orthorhombic NpLi3O4 in Fmmm was studied in PBEsol, where its G_Hill equals 55.64 GPa, its VRH-averaged elastic modulus E equals 139.8 GPa, its largest on-site spin moment equals 1.650 μ_B, its polycrystalline Poisson's ratio ν (Hill average) equals 0.256, its longitudinal sound speed in the polycrystalline material equals 5.115 km/s and its shear sound speed (polycrystalline) equals 2.930 km/s.

rhombohedral Ni3Pt2Co3 in R-3m was studied in EAM (force field), where its bulk elastic modulus equals 216 GPa.

Within r2SCAN+rVV10, monoclinic RuMnCl6 in C2/m is found to have a mean atomic volume of 22.7 Å^3/atom.

Within WC, cubic AlCo2Mn in Pm-3m is found to have a magnetization M of 1.02 μB per atom. In the lab, AlCo2Mn (B2, Pm-3m) shows a saturation moment per atom of 0.72 μB (film, 298 K, Brillouin light scattering).

Within LDA, hexagonal Cd3Ru2Y in P6/mmm (at 20 GPa) is found to have an average DOS within approximately ±0.2 eV of the Fermi level of 0.851 states/eV per atom.

Within HSE12s, tetragonal Pd6MnSc in P4/mmm is found to have a calculated energy band gap of 0.00 eV.

Within HSE06+D3, monoclinic C3ClN in P21/m (at 4.5 GPa) is found to have a unit cell dimension a of 4.659 Å, a b of 5.481 Å, a cell length c of 5.721 Å, a mass density of 1.977 g/cm³, a mean nearest-neighbour distance of 1.263 Å and a shortest bond length from C to its first coordination sphere of 1.158 Å.

antifluorite Be2C was studied in HSE06, where its calculated energy band gap equals 1.92 eV.

Within HSE06, trigonal RhSeBr in P3m1 (on the lattice of RhTeBr) is found to have a calculated direct gap E_g,dir of 2.064 eV.

Within PET-OMat-S (machine-learned potential), tetragonal NiFe2Si in P4/mmm is found to have an E_form of -0.31 eV/atom.

monoclinic Al3Te2Se2 in C2/m (on the lattice of Sc3Te2Se2) was studied in PBEsol, where its calculated energy band gap equals 0.00 eV.

Within r2SCAN, trigonal GeSi5 in P-3m1 is found to have a mean atomic volume of 20.5 Å^3/atom.

In2Ga4Te3S3 in Cm (+4.5% shear strain between [010] and [001]) was studied in r2SCAN+D3(BJ), where its E(ε) − E(0) equals 1.861 meV/atom and its tangential stress equals 0.490 GPa.

Within PBEsol+DMFT, tetragonal IrFe7 in P4/mmm is found to have a largest lasting magnetic moment of any d shell in the paramagnetic regime of 2.035 μ_B and a maximum instantaneous local moment of a d shell of 2.468 μ_B.

hexagonal Ti3S in P6322 (on the lattice of Zr3S) was studied in PBEsol, where its C11 equals -58.59 GPa, its C12 equals 112.2 GPa, its C13 equals 13.35 GPa, its C33 equals 52.25 GPa and its C44 equals 21.01 GPa.

Within rigid-ion Morse (force field), monoclinic SnTi2Ca2O8 in C2/m is found to have a mean atomic volume of 13.1 Å^3/atom.

Within MACE-MPA-0 (machine-learned potential), orthorhombic NiGe2 in Cmce (+2% biaxial strain in the (010) plane) is found to have an E(ε) − E(0) of 6.771 meV/atom and a mean biaxial stress (tension positive) of 3.407 GPa.

tetragonal Zn2Rh4TiMg in P4/mmm was studied in MGGAC, where its calculated energy band gap equals 0.00 eV.

Within TM, Bi-IV in Cmce (-3% uniaxial strain along [010]) is found to have an average DOS within approximately ±0.2 eV of the Fermi level of 0.559 states/eV per atom.

orthorhombic SnCa2O4 in Pbam was studied in r2SCAN, where its mean atomic volume equals 13.1 Å^3/atom. Experimentally, SnCa2O4 (Pbam) has a volume of 13.02 Å³/atom (diffraction).

Within PET-OMAD-S (machine-learned potential), trigonal MgSr2S3 in P-3m1 is found to have an E_form of -1.92 eV/atom.

Within PET-OMat-S (machine-learned potential), orthorhombic Au5Mo in Cmmm (remark: not the ground state; without LO-TO splitting) is found to have a top zone-centre optical mode of 154 cm^-1.

Within LDA, orthorhombic ordered Zr1.5Ti0.5NbGe2 in Amm2 is found to have an average DOS within approximately ±0.2 eV of the Fermi level of 0.489 states/eV per atom.

Within evGW0@r2SCAN, orthorhombic Ga5N3O3 in Pmm2 is found to have a calculated direct gap E_g,dir of 3.732 eV.

rhombohedral NbTi3C2N2 in R-3m (at 3 GPa) was studied in GFN1-xTB (tight binding), where its mean atomic volume equals 9.0 Å^3/atom.

Within HSE06, rhombohedral Al7As5Sb2 in R3m is found to have a calculated energy band gap of 1.11 eV.

rhombohedral SnSi6C3Ge4 in R3m was studied in SOGGA, where its average DOS within approximately ±0.4 eV of the Fermi level equals 0.110 states/eV per atom.

Within LAK, trigonal ordered WVS0.5Te3.5 in P3m1 is found to have an average DOS within approximately ±0.4 eV of the Fermi level of 0.191 states/eV per atom, a spin polarisation of the electronic states near the Fermi level of -5.24 % and a largest on-site spin moment of 1.194 μ_B.

Within r2SCAN, cubic SmNaK2Cl6 in Fm-3m is found to have an E_form of -2.21 eV/atom.

Within vdW-DF3-opt2, tetragonal ZnCa in P4/mmm is found to have an average DOS within approximately ±0.4 eV of the Fermi level of 0.701 states/eV per atom.

monoclinic NiPd2RuSi4 in Pm (-0.5% uniaxial strain along [010]) was studied in PBEsol, where its mean atomic volume equals 13.5 Å^3/atom.

rhombohedral HfSeBr2 in R3m was studied in PBEsol (remark: doubtful: it relaxed to a cell whose proportions differ from the given one's by over 8%), where its ε(0) equals 11.6.